crystal & space group & system & theory & remark & result & measured \\
\hline
Ga5Gd3O12 garnet & - & - & BEEF-vdW & - & formation energy -2.51 eV/atom & - \\
cubic Laves phase Cr2Zr & - & - & r2SCAN, at 300 K with vibrations & - & volume 16.9 Å³/atom & volume 15.65 Å³/atom (diffraction) \\
KIO4 & No. 88 & - & HSE06+D3 & - & calculated least direct gap 4.61 eV & - \\
Rb2Zn3Se4O12 & No. 14 & - & vdW-DF-cx & - & volume 17.3 Å³/atom & volume 17.32 Å³/atom (293 K, diffraction) \\
Cu3Ba2O4Cl2 & No. 139 & - & r2SCAN+D4 & - & magnetic moment 0.09 μB/atom & - \\
Ca3Fe2Si3O12 & Ia-3d & - & r2SCAN+D4 & - & bulk modulus 157 GPa & bulk modulus 157 GPa (andradite, garnet, single crystal, 298 K, adiabatic, 96 mol% andradite) \\
zinc blende CdTe & - & on the r2SCAN+rVV10 structure & PBE0 & - & calculated least direct gap 2.17 eV & band gap 1.44 eV (β, 300 K) \\
orthorhombic FeTmO3 & - & - & HSE06+D3 & 4f levels left out & calculated band gap 3.65 eV & - \\
rock salt CaTe & No. 225 & - & DFT-HSE06 & - & calculated least direct gap 3.53 eV & - \\
Ni12Yb2P7 & No. 174 & - & PBE+U & - & spin moment of Ni 0.88 μB & - \\
pyrochlore-type Zr2La2O7 & - & - & BEEF-vdW & - & bulk modulus 153 GPa & bulk modulus 168 GPa (powder, synchrotron XRD in a diamond anvil cell) \\
L12 AlZr3 & - & - & SCAN & - & bulk modulus 101 GPa & - \\
In2Eu3P4 & No. 58 & - & LAK & - & formation energy -0.99 eV/atom & - \\
Eu2O6S & No. 15 & - & HSEsol & - & Debye temperature 411 K & Debye temperature 360 K (powder, calorimetric, common value for Y, La and Eu compounds, +/-50 K, heat-pulse calorimetry) \\
Nb2Mn4O9 & No. 165 & - & DFT-PBE & - & spin moment of Mn 3.96 μB & ordered moment 5 μB (for Mn, approximate, neutron diffraction) \\
Ta2Mn3O8 & No. 88 & - & vdW-DF-cx & - & formation energy -2.24 eV/atom & - \\